Calculated properties

| crystal | symmetry | case | theory | remark | result | lab value |
|---|---|---|---|---|---|---|
| InGa3TeSe3 | P3m1 | -1.5% biaxial strain in the (0001) plane | PBE+D3(BJ) | without LO-TO splitting | highest-frequency Γ mode without LO–TO splitting 302 cm⁻¹ | - |
| ordered Ge$_{0.875}$Si$_{0.125}$ | Cm | - | DFT (PBEsol) | - | lattice constant a 13.23 Å; b lattice parameter 3.988 Å; cell parameter along the c axis 6.907 Å; volumetric mass density 4.966 g cm⁻³; ⟨d$_{NN}$⟩ 2.428 Å; β (conventional cell) 100.0 ° | - |
| SrMn$_{2}$As$_{2}$ | P$\bar{3}$m1 | +1.6% isotropic strain within the (0001) plane | DFT (PBEsol) | doubtful | electronic density of states near the Fermi level (within about 0.2 eV) 0.195 states/eV per atom | - |
| MnMoGa$_{2}$ | P2$_{1}$/m | - | revPBE | - | electronic density of states near the Fermi level (within about 0.2 eV) 0.594 states/eV per atom; degree of spin polarisation around E$_{F}$ -9.78 %; highest spin moment of any atom 2.666 μB | - |
| Sr$_{2}$HfSnO$_{6}$ | P4/mmm | under 5 GPa | DFT (PBEsol) | - | CBM effective mass 0.33 m₀ | - |
| ordered InSe$_{0.75}$S$_{0.25}$ | P3m1 | - | PBE+D4 | - | hole eff. mass (directional harmonic avg.) 0.136 m₀ | - |
| Cr3Si | Pm-3n | -2.4% biaxial strain in the (111) plane | PET-OMAD-S (machine-learned potential) | - | ΔE vs. the undeformed cell 20.44 meV per atom; mean in-plane stress (negative in compression) -12.90 GPa | - |
| PbZn$_{4}$Se$_{5}$ | I4/mmm | under 2 GPa | DFT (PBEsol) | - | electronic density of states near the Fermi level (within about 0.2 eV) 0.198 states/eV per atom | - |
| TaHf7Si8 | Pmmm | - | WC | doubtful: it includes the strain energy of another functional's geometry | ΔE$_{f}$ -0.47 eV atom⁻¹ | - |
| RbYS$_{2}$ | R$\bar{3}$m | +2% (11$\bar{2}$0) biaxial strain, out-of-plane dimension fixed | HSE06@PBE | - | calculated energy band gap 3.42 eV | RbYS2 (R-3m): optical gap = 4.04 eV (at room temperature, from photoluminescence excitation spectra, on an Eu-doped single crystal) |
| TiTaMo2 | Fm-3m | - | DFT (PBE) | - | θ$_{D}$^el 273.2 K | - |
| MgZn$_{2}$O$_{3}$ | I$\bar{4}$m2 | - | SevenNet-l3i5 (machine-learned potential) | without LO-TO splitting | highest-frequency Γ mode without LO–TO splitting 566 cm⁻¹ | - |
| ordered ZnS$_{0.8}$Se$_{0.2}$ | I$\bar{4}$m2 | +2.4% isotropic strain within the (001) plane | Stillinger-Weber (force field) | - | ΔE vs. the undeformed cell 7.021 meV per atom; mean in-plane stress (negative in compression) 2.359 GPa | - |
| KAgF$_{2}$ | P$\bar{3}$m1 | - | DFT-LDA | - | calculated energy band gap 1.58 eV | - |
| RuCoAl$_{2}$ | Fm$\bar{3}$m | - | DFT (PBEsol) | - | electronic density of states near the Fermi level (within about 0.2 eV) 0.519 states/eV per atom; mean carrier speed at the Fermi energy 4.651 10⁵ m/s | - |
| NaMgAs | P4/nmm | - | revPBE | - | calculated energy band gap 0.96 eV | - |
| hcp Sn | P63/mmc | at 1.5 GPa | DFT (PBE) | - | calculated energy band gap 0.00 eV | Sn (α) at ambient pressure: band gap = 0.0 eV (300 K, direct) |
| ordered Hf$_{0.25}$Zr$_{0.75}$O$_{2}$ | C2/c | - | MACE-MPA-0 (machine-learned potential) | - | highest phonon frequency at q = 0 for the cell used in the calculation 682.6 cm⁻¹; E − E(P$\bar{4}$m2 ordering) -0.696 meV per atom | - |
| LuGa$_{3}$O$_{6}$ | Cm | +2.4% (010) biaxial strain, out-of-plane dimension fixed | PBE+D3(BJ) | doubtful | hole eff. mass (directional harmonic avg.) 0.954 m₀ | - |
| B$_{3}$NP$_{2}$ | Imm2 | +2% isotropic strain within the (100) plane | DFT-LDA | doubtful | CBM effective mass 0.37 m₀ | - |
| tetragonal hafnium dioxide | - | uniaxial strain ∥ [001]: +0.5% | DFT (PBE) | - | minimum optical phonon frequency ω$_{min}$ at the Γ point (imaginary modes negative) 36.26 cm⁻¹; mean clamped-ion dielectric constant 5.013 | unstrained HfO2 (phase not stated): electronic permittivity = 4 (from refractive index squared) |
| PbSnPSb | R3m | - | LAK | - | electronic density of states near the Fermi level (within about 0.2 eV) 0.453 states/eV per atom; mean carrier speed at the Fermi energy 7.189 10⁵ m/s | - |
| Pt | Fm-3m | - | SCAN | - | electronic density of states near the Fermi level (within about 0.2 eV) 1.626 states/eV per atom; mean carrier speed at the Fermi energy 4.747 10⁵ m/s | - |
| Ge | Cmcm | - | HSE06@PBE | doubtful: the step to a band edge, which was taken from another method's bands, may not hold here | calculated minimum direct band gap 0.741 eV | - |